First-principles data

## ordered Zn0.5Hg0.5Se0.5Te0.5 (Pmm2), ε_biax = -1% in the (100) plane
SevenNet-0 (machine-learned potential) results
lowest optical phonon at the zone centre (negative if imaginary): 34.15 cm⁻¹

## 4H-SiC
GFN1-xTB (tight binding) results
hole mass (harmonic mean over directions): 1.051 m_e
measured: hole mass 1 m_e (4H, density-of-states)

## Fe2PtMn9 (P4/mmm), +3% strain along [100], no Poisson relaxation
LDA results
density of states within about 0.4 eV of the Fermi level: 1.462 states/eV per atom
energy relative to the unstrained cell: 13.54 meV/atom
uniaxial stress, positive in tension: 13.23 GPa

## Ni2Cu5 (R-3m), ε_biax = -2.4% in the (0001) plane
LDA results
lattice constant a: 2.405 Å
lattice constant c: 43.20 Å
density: 10.02 g/cm³
mean distance to the nearest neighbour: 2.405 Å
shortest distance from Cu to its first shell of neighbours: 2.405 Å
longest distance from Cu to its first shell of neighbours: 2.509 Å

## ZrS (P4/nmm), -1.5% biaxial strain in the (001) plane
SevenNet-l3i5 (machine-learned potential) results
volume: 17.9 Å³/atom
measured: unstrained ZrS (P4/nmm): volume 19.88 Å³/atom (diffraction)

## CeAu4Si2 (Cmmm), ε_biax = +1.5% in the (100) plane
PBE results
magnetic moment: 0.11 μB/atom

## La4HfZr2O12 (R-3), +2% strain along [11-20], no Poisson relaxation
PBE results
hole mass (harmonic mean over directions): 1.103 m_e

## Rb2ReF6 (P-3m1)
HSE06 results
magnetic moment: 0.33 μB/atom

## ordered W0.25Mo0.75S0.75Se1.25 (P3m1), biaxially strained by +2.4% in the (0001) plane, cell otherwise fixed
rev-vdW-DF2 results
remark: doubtful: the gap is so narrow that the bands may be inverted
hole mass (harmonic mean over directions): 0.820 m_e

## HfTi2SiO8 (Pm)
PBE results
remark: doubtful: it includes the strain energy of another functional's geometry
formation energy: -2.90 eV/atom

## TiTaWCo9 (P3m1)
EAM (force field) results
shear modulus (Hill average): 55.37 GPa
Young's modulus (Hill average): 151.3 GPa
elastic constant C11: 302.9 GPa
elastic constant C12: 147.8 GPa
elastic constant C13: 116.8 GPa
elastic constant C33: 330.0 GPa

## Cu3Sn (P63/mmc), under uniaxial strain of +1.5% in the [1-100] direction
r2SCAN results
lowest optical phonon at the zone centre (negative if imaginary): 84.39 cm⁻¹